Calculated properties

According to DFT-HSE06, Heusler InPd2Mg (cell parameters taken from TiPd2In) has a computed bandgap of 0.00 eV.
At the DFT-r2SCAN level, Sb3GaS4Te2 (Cm) shows a DOS near EF (about ±0.2 eV) of 0.257 states/eV per atom.
At the r2SCAN+rVV10 level, AgCu2Ru3 (P3m1) shows an atomic volume of 13.5 Å³/atom.
At the HLE17 level, Cs2HgGeSe4 (I-42m) (-1.2% uniaxial strain along [110]) shows a computed bandgap of 2.13 eV.
At the DFT-r2SCAN level, ZnHg2MgSe4 (R3m) shows an electron band mass of 0.06 m_e.
At the DFT-PBEsol level, TaNiCo (P63/mmc) (on the lattice of TaIrCo) shows a lowest q = 0 optical phonon frequency ν_opt (minus sign if imaginary) of -45.08 1/cm.
At the WC level, hexagonal TaB2 shows a DOS near EF (about ±0.4 eV) of 0.333 states/eV per atom.
At the SevenNet-0 (machine-learned potential) level, AgYScAl (F-43m) shows an atomic volume of 22.2 Å³/atom.
At the RS-DDH level, Sc2SnGeO7 (Cm) shows a computed smallest valence-to-conduction band gap at the same k-point of 6.446 eV.
At the PBE0 level, Bi2MgSrK2 (P-4m2) (remark: without LO-TO splitting) shows a highest phonon wavenumber at q = 0 (without LO–TO splitting) of 183 1/cm.
At the optB86b-vdW level, Pb2ZnBeP2As2 (P1) (remark: doubtful: it includes the strain energy of another functional's geometry) shows a formation energy from the elements of 0.00 eV/atom.
At the DFT-r2SCAN level, NiTi (Pnma) (remark: doubtful) shows an electron-phonon resistivity at 300 K of 65.8 μΩ cm. When NiTi (phase not stated) is measured, the resistivity is 100 μΩ cm.
At the DFT-r2SCAN level, ordered In0.25Ga0.75N (P-4m2) (+2.25% axial strain in the [100] direction) shows an atomic volume of 12.5 Å³/atom.
At the HISS level, PbIr2Ge (P-6m2) (remark: doubtful) shows a DOS near EF (about ±0.4 eV) of 0.320 states/eV per atom.
At the RS-DDH level, Te2O3F2 (P-1) (+1% biaxial strain in the (001) plane) shows a computed smallest valence-to-conduction band gap at the same k-point of 5.616 eV.
According to DFT-PBEsol, InAuMg (F-43m) (remark: without LO-TO splitting) has a highest phonon wavenumber at q = 0 (without LO–TO splitting) of 209 1/cm.
According to SCAN+rVV10, ZnCaGe (P4/nmm) has a formation energy from the elements of -0.56 eV/atom.
At the MACE-MPA-0 (machine-learned potential) level, PbSn4Se5 (I4/m) (under 2 GPa) shows an atomic volume of 27.1 Å³/atom.
According to DFT-r2SCAN, beta-Mo2HfO8 (+2% (001) biaxial strain) has an atomic volume of 13.2 Å³/atom.
According to r2SCAN+D3(BJ), monoclinic NO2 (remark: without LO-TO splitting) has a highest phonon wavenumber at q = 0 (without LO–TO splitting) of 1797 1/cm. Measurements on NO2 (Im-3) find a highest zone-centre phonon of 1724 cm⁻¹ (Raman).
At the DFT-r2SCAN level, TaVMoRu (P4mm) (+1% biaxial strain in the (100) plane) (remark: without LO-TO splitting) shows a highest phonon wavenumber at q = 0 (without LO–TO splitting) of 303 1/cm.
At the PET-OMat-S (machine-learned potential) level, ZnCo2Cr (Fm-3m) shows a C44 of 104.4 GPa and a ν_VRH of 0.350.
According to rVV10, WVS3Se (P3m1) has a lowest q = 0 optical phonon frequency ν_opt (minus sign if imaginary) of 24.02 1/cm.
According to PET-OMat-S (machine-learned potential), Ga2BaTe4 (Cccm) (remark: without LO-TO splitting) has a highest phonon wavenumber at q = 0 (without LO–TO splitting) of 223 1/cm.